Simulation summary

Within r²SCAN+rVV10, TiBr3 (space group R-3) is found to have a largest on-site spin moment of 0.889 μ_B.

Experimentally, CrBr3 (R-3) has an ordered moment of 2.83 μB (rhombohedral BiI3 type, for Cr, polarized neutron diffraction). rhombohedral chromium(III) bromide was studied in SCAN, where its largest on-site spin moment equals 2.775 μ_B.

In experiments on MnF2 (P42/mnm), the ordered moment is 5 μB (rutile, for Mn). Within DFT (PBE), rutile manganese difluoride (space group No. 136) is found to have a largest on-site spin moment of 4.883 μ_B.

monoclinic Cl2H4MnO2 (space group No. 12) was studied in DFT-LDA, where its largest on-site spin moment equals 4.101 μ_B.

Within DFT (PBE), the point defect Vac_V^× (4-fold site) in monoclinic NbO10TaV2 (space group No. 6) (28-atom supercell) is found to have a largest on-site spin moment of 0.376 μ_B.

a (110)-oriented cubic MoOS surface (space group No. 216) (d_slab = 5.9 Å) was studied in hybrid DFT (HSE06), where its largest on-site spin moment equals 2.144 μ_B.

Within DFT-LDA, a two-dimensional structure of rhombohedral chromium silicon telluride (space group No. 148) (2 monolayers) is found to have a largest on-site spin moment of 3.047 μ_B.

Within DFT (PBEsol), the point defect Zn_Al in cubic AlV3 (space group No. 223) (site fraction 1/8) is found to have a largest on-site spin moment of 0.001 μ_B.

A two-dimensional structure of rhombohedral BiMnSbTe4 (space group No. 160) (1 ML) was studied in DFT (r2SCAN), where its largest on-site spin moment equals 4.319 μ_B.

The point defect C_N (next to 3 Ge) in hexagonal Ge3N8Si3 (space group No. 174) (site fraction 1/16) was studied in DFT (PBE), where its largest on-site spin moment equals 0.375 μ_B.

A (001)-oriented film of gadolinium antimonide (roughly 9 angstroms thick) was studied in DFT-LDA, where its largest on-site spin moment equals 6.781 μ_B.

Within DFT (PBE), monoclinic Hf2O8TiV (space group No. 6) is found to have a largest on-site spin moment of 0.940 μ_B.

A (100)-oriented film of F4FeMg (~10 Å thick ({110} of the parent tetragonal lattice), outermost F replaced by Cl) was studied in DFT (r2SCAN), where its largest on-site spin moment equals 3.519 μ_B.

rhombohedral Fe2LaO6Sr (space group No. 155) was studied in HSEsol, where its largest on-site spin moment equals 3.701 μ_B.

Within DFT (r2SCAN), cubic CrCsF6KRb (space group No. 216) is found to have a largest on-site spin moment of 2.846 μ_B.

The point defect N_O (4-fold site) in rhombohedral CdMgO6Sn2 (space group No. 146) (16.7% N-doped) was studied in DFT (PBEsol) (remark: doubtful), where its largest on-site spin moment equals 0.511 μ_B.

Within rVV10, a two-dimensional structure of rhombohedral Cr2GeSe6Si (space group No. 146) (1 ML) is found to have a largest on-site spin moment of 2.840 μ_B.

Within DFT (PBEsol), a (11-20)-oriented trigonal HgMnSeTe surface (space group No. 156) (d_slab = 4.4 Å) (remark: not the ground state) is found to have a largest on-site spin moment of 4.152 μ_B.

As measured, Mn2V2O7 (alpha, triclinic, P-1) has an ordered moment of 5.19 μB (single crystal, for Mn, 4 K, single-crystal neutron diffraction refinement). monoclinic manganese pyrovanadate (space group No. 12) was studied in PBE0, where its largest on-site spin moment equals 3.974 μ_B.

Within DFT (PBE), the (11-20) surface of NiAs-type CrTe (space group P63/mmc) (4.0 Å film) is found to have a largest on-site spin moment of 4.367 μ_B.

Within DFT (r2SCAN), a (110) film of MgO (about 10 Å thick, with Ni for the outermost Mg) is found to have a largest on-site spin moment of 1.578 μ_B.

Within TASK, rhombohedral Al2O6TiY (space group No. 146) is found to have a largest on-site spin moment of 0.774 μ_B.

Within DFT (PBEsol), the point defect N_O (next to 2 Ge and 1 Si) in orthorhombic GeO4Si (space group No. 65) (-1% equibiaxial strain parallel to (001), a {001} plane of the underlying tetragonal lattice, N doping level 6.25%) (remark: doubtful) is found to have a largest on-site spin moment of 0.522 μ_B.

The point defect V_F^× (site 2 of 4) in orthorhombic F8Mg3Zn (space group No. 47) (36-atom supercell) was studied in DFT (PBE), where its largest on-site spin moment equals 0.145 μ_B.

Within DFT (PBE), cubic F4InTi (space group No. 215) is found to have a largest on-site spin moment of 0.890 μ_B.

Within PBE+D3, a two-dimensional structure of orthorhombic CeLaTe6 (space group No. 38) (1 ML) is found to have a largest on-site spin moment of 0.564 μ_B.

triclinic H4NiO10PdS2 (space group No. 2) was studied in DFT (PBE), where its largest on-site spin moment equals 1.646 μ_B.

Within DFT (r2SCAN), trigonal Al2AsEuGa (space group No. 156) is found to have a largest on-site spin moment of 6.787 μ_B.

Within DFT (r2SCAN), the point defect V_C^× in trigonal C2Cs2Pt (space group No. 164) (30-atom supercell) (remark: doubtful) is found to have a largest on-site spin moment of 0.594 μ_B.

Within DFT (PBE), the point defect Te_I in rock-salt rubidium iodide (space group No. 225) (site fraction 1/16) (remark: doubtful) is found to have a largest on-site spin moment of 0.696 μ_B.

Within DFT (r2SCAN), orthorhombic AgCrS4Ti (space group No. 74) is found to have a largest on-site spin moment of 3.021 μ_B.

In the lab, CuCrS2 (R3m) shows an ordered moment of 2.37 μB (for Cr, by neutron diffraction). rhombohedral copper chromium disulfide (space group No. 160) was studied in DFT (PBEsol), where its largest on-site spin moment equals 2.599 μ_B.